[rev-vdW-DF2] RbBa2P5O15 in Pc: unit-cell edge length a = 8.709 Å, unit-cell edge length b = 7.322 Å, c-axis lattice parameter = 13.891 Å, beta = 128.46 degrees
[LAK] EuMg₂Sb₂ in P3̄m1, trigonal: unit-cell edge length a = 4.750 Å, c-axis lattice parameter = 7.820 Å [experiment: a = 4.653, c = 7.667 Å (trigonal CaAl2Si2-type, single crystal, 6.6 K, single-crystal neutron diffraction)]
[revPBE+D3] FeAl in Pm3̄m, cubic: unit-cell edge length a = 2.832 Å [experiment: a = 2.89 Å (simple cubic)]
[PBE+D3] EuPd₂Si₂ in I4/mmm, tetragonal: unit-cell edge length a = 4.167 Å, c-axis lattice parameter = 9.945 Å [experiment: a = 4.242, c = 9.88 Å (295 K, synchrotron powder X-ray diffraction)]
[PBE+D3] Zn₂MoO₄(TeO₃) in P2₁, monoclinic (remark: D3 may have made this false): unit-cell edge length a = 5.180 Å, unit-cell edge length b = 8.493 Å, c-axis lattice parameter = 7.283 Å, beta = 99.96 degrees
[HSE06+D3] Ga₂Sn₂S₅ in Pna2₁, orthorhombic: unit-cell edge length a = 12.227 Å, unit-cell edge length b = 6.149 Å, c-axis lattice parameter = 10.728 Å [experiment: a = 12.41, b = 6.22, c = 10.88 Å (diffraction, on the paper's own axes)]
[vdW-DF-cx] monoclinic CuF₂ in P2₁/c, monoclinic: unit-cell edge length a = 3.332 Å, unit-cell edge length b = 4.566 Å, c-axis lattice parameter = 5.329 Å, beta = 120.18 degrees [experiment: a = 3.294, b = 4.568, c = 5.358 Å (4.2 K, neutron powder diffraction, on the paper's own axes)]
[LAK] Pb₄Ga₄GeS₁₂ in P4̄2₁c, tetragonal: unit-cell edge length a = 12.973 Å, c-axis lattice parameter = 6.356 Å [experiment: a = 12.673, c = 6.128 Å (293 K, diffraction)]